First-principles data

At the r2SCAN level, Ge5Si3 (P3m1) shows a calculated largest Eg near the Fermi energy of 0.659 eV and a calculated HOMO-LUMO energy gap ΔEHL of 0.659 eV.

At the r2SCAN level, O-site N (N(O)) (next to 2 Ti) in Ti2PbBaO6 (I4mm) (sublattice concentration 1/24) (remark: doubtful) shows a calculated largest Eg near the Fermi energy of 0.946 eV.

According to HSE06, Cd-site Sb (Sb(Cd)) in ilmenite-type cadmium metagermanate (25% Sb doping) has a calculated largest Eg near the Fermi energy of 2.402 eV, a calculated HOMO-LUMO energy gap ΔEHL of 0.000 eV, a total magnetization of the cell of 0.924 μ_B and a largest on-site spin moment of 0.152 μ_B.

At the r2SCAN level, a neutral Ti vacancy in TiPtGe (R3m) (under -0.5% of biaxial strain in the (111) plane, 24-atom cell) shows a calculated largest Eg near the Fermi energy of 0.615 eV and a calculated HOMO-LUMO energy gap ΔEHL of 0.000 eV.

As measured, K2PdCl4 (P4/mmm) has an optical gap of 1.83 eV (single crystal, 8 K, optical absorption). At the HSE06@PBE level, potassium tetrachloropalladate(II) (P4/mmm) (remark: doubtful) shows a calculated largest Eg near the Fermi energy of 2.988 eV.

In the lab, undoped CsIO3 (R3m) shows a band gap of 4.2 eV (powder). At the HSE06 level, O-site N (N(O)) in cesium iodate (R3m) (sublattice concentration 1/27) (remark: doubtful) shows a calculated largest Eg near the Fermi energy of 2.511 eV.

At the PBE level, schafarzikite-type zinc antimonite shows a calculated largest Eg near the Fermi energy of 2.776 eV and a calculated HOMO-LUMO energy gap ΔEHL of 2.776 eV.

According to LDA, Sn-site Bi (Bi(Sn)) in PbSnSeTe (R3m) (sublattice concentration 1/7) has a calculated largest Eg near the Fermi energy of 0.253 eV and a calculated HOMO-LUMO energy gap ΔEHL of 0.000 eV.